DFT results

DFT (LDA) gives BiSb3Te6 (space group Cm) (+2% (100) biaxial strain) (remark: doubtful) a density of states N(E) averaged over approximately EF ± 0.2 eV of 0.054 states/eV per atom. DFT-PBE gives In2Cu9Au (space group Cmmm) (under an applied pressure of 6 GPa) a lattice constant a of 5.371 Å, a unit-cell parameter b of 16.05 Å, a c-axis lattice parameter of 3.768 Å, a D_calc of 10.21 g/cm³ and a ⟨dNN⟩ of 2.653 Å. rigid-ion Morse (force field) gives TiSnBa2O6 (space group P4/mmm) (+1.5% (001) biaxial strain) a lowest ω_opt(Γ) (< 0 if imaginary) of 101.8 cm^-1. DFT-r2SCAN predicts that a freestanding sheet of Bi2S3 has an ionization potential (IP) of 6.7 eV. HSE06@PBE predicts that ordered LiCd0.5Zn0.5F3 (space group R3) (+2.4% [11-20] uniaxial strain) has a calculated Eg^dir of 6.247 eV. DFT-PBEsol gives Suzuki-type MgLi6Cl8 (remark: doubtful) a harmonic average of the effective mass of holes over crystal directions of 1.201 m_e. DFT-r2SCAN gives D023 Al3Zr (space group I4/mmm) (+1.5% (001) biaxial strain) a lattice strain Δd/d0 of the (001) planes of -0.657 %. rVV10 gives Ge2V2Te5 (space group P-3m1) (-1.5% (0001) biaxial strain) a magnetic moment of 0.5 μB/atom. Experiment gives MgO (Fm-3m) a C44 of 156 GPa (periclase, single crystal). revPBE+D3(BJ) gives MgO (space group Fm-3m) an elastic constant C44 of 146.8 GPa. DFT-PBEsol predicts that LuInSi2O7 (space group C2) has a calculated band gap of 3.3 eV. Measurements on In0.2Al0.8N (alloy, P63mc) find a band gap of 4.44 eV (film, in the basal plane, 300 K, spectroscopic ellipsometry). DFT-PBEsol predicts that ordered In0.2Al0.8N (space group R3m) has a calculated Eg^dir of 1.317 eV. As measured, InCuSe2 (I-42d) has a band gap of 1.0 eV (chalcopyrite, 298 K). DFT-r2SCAN predicts that alpha-InCuSe2 has a calculated band gap of 0.0 eV. optB86b-vdW predicts that Ga2AsBi (space group P-4m2) (under an applied pressure of 2 GPa) has a density of states N(E) averaged over approximately EF ± 0.2 eV of 0.413 states/eV per atom and an average electron speed at the Fermi level of 10.08 10⁵ m/s. DFT-PBEsol predicts that FeBi2ScO6 (space group R3) (remark: not the ground state) has a bulk elastic modulus of 110 GPa. DFT-r2SCAN gives CsGeI2Br (space group Pmmm) a harmonic average of the effective mass of holes over crystal directions of 0.325 m_e. r2SCAN+D3(BJ) predicts that SnCuAg2 (space group I-4m2) has a density of states N(E) averaged over approximately EF ± 0.2 eV of 0.247 states/eV per atom.